- magnesium germanium phosphide (MgGeP2) (No. 156): DFT (PBEsol) volume 22.4 Å³ per atom
- lithium fluoride (LiF), +1% biaxial strain in the (111) plane: mBJ calculated band gap 12.53 eV; vs experimental value: unstrained LiF (rock salt, Fm-3m): band gap 13.7 eV (mostly low-temperature values)
- AuCu3-type YIn3 (No. 221), +1.5% biaxial strain in the (001) plane: DFT (PBEsol) resistivity times mean free path, ρλ (in the basal plane) 12.50 10⁻¹⁶ Ω m², resistivity times mean free path, ρλ (along c) 10.38 10⁻¹⁶ Ω m², energy relative to the unstrained cell 4.304 meV/atom, mean in-plane stress, positive in tension 1.812 GPa
- TaCoNiAl (No. 99): DFT (PBEsol) formation energy -0.44 eV per atom
- ordered Mg0.5Zn0.5O (No. 187), -2% biaxial strain in the (0001) plane: PBEsol+U electron effective mass 0.28 electron masses
- Ag2CuRu (No. 156): PET-OMat-S (machine-learned potential) bulk modulus 139 GPa
- BeZnS2 (P-4m2), -3.6% uniaxial strain along [001]: DFT (PBE) electron effective mass 0.47 electron masses
- AuAg2Sn (No. 156): DFT (PBEsol) (remark: without LO-TO splitting) highest zone-center phonon 163 cm⁻¹
- Cd3SnSe4 (No. 123): PET-OMAD-S (machine-learned potential) volume 23.3 Å³ per atom
- B2 CoAl (Pm-3m), at 6 GPa: DFT (PBEsol) (remark: without LO-TO splitting) highest zone-center phonon 359 cm⁻¹
- TaAgCuAl (No. 99): DFT (PBEsol) elastic Debye temperature 348.9 K
- β-cristobalite silica (No. 122), +1% biaxial strain in the (001) plane: DFT (PBEsol) volume 15.6 Å³ per atom; vs experimental value: unstrained SiO2 (P3221): volume 12.54 Å³/atom (diffraction)